DFT results

InCu4Lu in F-43m by PBEsol => density ρ 10.25 g/cm³, average nearest-neighbor distance 2.640 Å, a 7.064 Å, ⟨dNN⟩ (Lu site, 16-fold coordination) 2.961 Å [measured: a = 7.149 Å (polycrystal, X-ray diffraction)]
ZnInGaTe2S2 in P1 by PBEsol => minimum optical phonon frequency ω_min at the Γ point (imaginary modes negative) 64.66 cm⁻¹
ordered Cs0.25K0.75HO in P1 by PBEsol (remark: doubtful: it relaxed to a cell whose proportions differ from the given one's by over 8%) => atomic volume 15 Å³/atom
NbV2C2 in R-3m by PBEsol => density of states within about 0.2 eV of the Fermi energy 0.523 states/eV per atom
AgYSr2Se4 in P2/m by r2SCAN => direction-averaged hole mass mh (harmonic mean) 0.536 m_e
HgS in Pmmn, fixed HgSe cell by MS-PBEl => calculated VBM–CBM gap 0.3 eV [measured: unstrained HgS (α (trigonal)): band gap = 2.0 eV]
ordered Mg0.5Zn0.5BeS2 in P-42m by SOGGA => minimum optical phonon frequency ω_min at the Γ point (imaginary modes negative) 108.0 cm⁻¹
CoRhBaAs2 in I-4m2 by PBEsol => formation energy per atom -0.7 eV atom⁻¹
ordered KAuSe0.5S1.5 in Amm2 by PBEsol => ε∞ (isotropic average) 7.026, long-wavelength refractive index n∞ averaged over polarisation directions 2.651
V2AlC MAX phase in P63/mmc, -1.5% biaxial strain in the (10-10) plane, other dimensions held by PBEsol => electron-phonon resistivity at 300 K 15 μΩ cm [measured: unstrained V2AlC (P63/mmc): resistivity = 26 μΩ cm (295 K)]
In2AgAsSe2 in I-4m2 by r2SCAN => a 4.273 Å, lattice constant c 18.57 Å, density ρ 5.588 g/cm³, average nearest-neighbor distance 2.634 Å
Sn2CdZnLa3 in Imm2 by MS0 => density of states within about 0.4 eV of the Fermi energy 0.806 states/eV per atom